Calculated properties

Ge3Sn3N8 in C2 / HSE06@PBE / theoretical band gap 1.82 eV
hafnium titanium tantalum silicide Hf2TiTaSi4 in Pmm2 / PBEsol / DOS within ~0.2 eV of EF 0.567 states/eV per atom
iron zinc telluride FeZnTe2 in P-4m2, uniaxially strained by +3.6% along [110] / PBE / maximum spin magnetic moment on a single atom 2.717 μB
tetragonal Ru2Ge3, under biaxial strain of +1.5% in the (001) plane / mBJ (remark: doubtful: the gap is so narrow that the bands may be inverted) / directional harmonic mean hole mass ⟨1/mh*⟩⁻¹ 0.286 m_e
Ti2W5 in Fmmm, +1.5% uniaxial strain along [001] / PET-MAD-S 1.6 (machine-learned potential) / atomic volume 16.1 Å3/atom
manganese nickel phosphide Mn3NiP in P4/mmm / PBEsol (remark: not the ground state) / DOS within ~0.2 eV of EF 0.905 states/eV per atom / spin polarization near the Fermi level -38.16 % / maximum spin magnetic moment on a single atom 4.043 μB
lithium silver fluoride LiAgF2 in R-3m, uniaxially strained by -2% along [1-100] / RPBE / strain energy Es 0.786 meV/atom / σ (uniaxial, tension positive) -1.116 GPa
NiFe in P4/nmm, +1% biaxial strain in the (110) plane / PBE / net magnetization 1.59 μB per atom [expt.: unstrained Fe0.5Ni0.5 (alloy, Fm-3m): saturation moment per atom 1.65 μB (magnetisation)]
Cs2PbSnBr6 in Fm-3m, -0.8% uniaxial strain along [001] / HSE06@PBE / theoretical band gap 1.44 eV
indium gallium aluminum nitride In2Ga2AlN5 in Imm2 / LDA / directional harmonic mean hole mass ⟨1/mh*⟩⁻¹ 0.277 m_e
FeCr2O4 in Fd-3m, -2% biaxial strain in the (001) plane / r2SCAN+rVV10 (remark: doubtful) / DOS within ~0.4 eV of EF 0.383 states/eV per atom / spin polarization near the Fermi level 97.83 %
molybdenum tungsten chromium nitride MoWCrN3 in P3m1 / r2SCAN (remark: doubtful: the cells may be in different spin or electronic states, so their differences needn't come from the stated change) / mass density 10.82 g/cc / average nearest-neighbour interatomic distance 2.114 angstrom / cell length a 2.829 angstrom / c 8.271 angstrom
InGaAl2As3Sb in P21 / PBEsol / minimum first-shell distance around Al 2.455 angstrom / d_max from Al to its first coordination shell 2.631 angstrom
GdRu2Pb2 in I4/mmm / LDA / DOS within ~0.2 eV of EF 1.034 states/eV per atom / spin polarization near the Fermi level -37.99 % / maximum spin magnetic moment on a single atom 6.838 μB
AlSbP2F2 in P2/m / PBEsol / avg. NN distance at the F site (4 neighbors) 2.309 angstrom
rubidium cadmium fluoride RbCdF3 in Pm-3m, under biaxial strain of -1.5% in the (110) plane / RPBE / atomic volume 18.8 Å3/atom